Calculated properties

Compound; Space group; System; Theory; Remark; Result; lab value
orthorhombic GdFeNi; #74; -; r2SCAN; -; average volume per atom 16 Å3/atom; -
monoclinic CuAuSiTe3; #9; temperature: 600, bands: hse06, carriers: electrons, doping: 19; r2SCAN's bands fitted to HSE06's (with spin-orbit coupling); -; HSE06 band gap of the underlying bands, including spin–orbit coupling 0.63 eV; -
Ag2CuCo3O6; P-3m1; -; r2SCAN+U; -; "modulus of rigidity 63 GPa; elastic modulus 170 GPa"; -
orthorhombic HgP2; #33; -; r2SCAN; -; "density ρ 6.31 g/cm^3; cohesive energy of the solid 2.43 eV/atom"; -
half-Heusler TaCoSn; F-43m; temperature: 300, bands: hse06, carriers: holes, doping: 19; AMSET without the carriers' screening of phonons (r2SCAN's bands fitted to HSE06's, with spin-orbit coupling); -; "p-type Seebeck coefficient S (10¹⁹ cm⁻³, 300 K, AMSET) 426 μV K⁻¹; maximum p-type power factor at 300 K from AMSET 77.7 μW/(cm K²); AMSET best-axis power factor S²σ at optimal hole doping at 300 K 77.7 μW/(cm K²); thermoelectric power factor (PF) anisotropy ratio, best/worst axis, with hole doping optimized for the best axis (AMSET, T = 300 K) 1.0; dimensionless figure of merit at 300 K, optimized over hole concentration, for an assumed phonon thermal conductivity 0.89"; -
Zr3NiRu2SnTe2; Pnma; -; a learned potential, on a structure that the potential relaxed and DFT didn't; -; "volume after relaxation with a machine-learning interatomic potential instead of DFT 19.91 Å3/atom; energy of formation ΔEf from a machine-learned interatomic potential at the geometry optimized with that potential rather than DFT -0.685 eV/atom; machine-learned force field energy above the hull of competing phases (MLFF-optimised geometry, not optimised by DFT) 125 meV/atom"; -
ZnSnS2; P63mc; -; r2SCANh; without LO-TO splitting; top zone-centre optical mode 345 cm^-1; -
BiNi2O4; Fd-3m; (210) surface; r2SCAN; -; surface formation energy 0.8 J m⁻²; -
PbSn2Po2Te; I4/mmm; -; HSE06; without spin-orbit coupling; calculated energy gap 0.1 eV; -
orthorhombic silicon ditelluride; #43; -; r2SCAN; -; "modulus of rigidity 9 GPa; elastic modulus 22 GPa"; -
cubic technetium; #229; no spin; r2SCAN+rVV10; -; average volume per atom 14 Å3/atom; Tc (P63/mmc): volume = 14.30 Å³/atom (diffraction)
Li6NiV2O6F3; P-31m; -; r2SCAN+U; -; formation energy per atom -2.6 eV/atom; -
CuV2O6; Pbcn; -; PBEsol; the magnetic order is undecided; "maximum local magnetic moment 0.57 μB; saturation magnetization 0.13 T; absolute spin polarisation at the Fermi level 100 %; ferromagnetic stabilization energy relative to the lowest competing magnetic order 0.0 meV per magnetic atom"; CuV2O6 (triclinic, P-1): ordered moment = 0.7 μB (for Cu, 0 K, powder neutron diffraction with NMR extrapolation)
tetragonal LuScH2O2; #115; temperature: 300, grain: 20; r2SCAN; -; phonon thermal conductivity along the c axis at 300 K from r2SCAN Boltzmann transport calculations 11.17 W/m-K; -
tetragonal GaSn2Ge2; #82; -; r2SCAN+rVV10; -; formation energy per atom 0.2 eV/atom; -
ZrTi2; Cmcm; -; r2SCAN; the magnetic order is undecided; net magnetic moment μ 0.0 μB/atom; -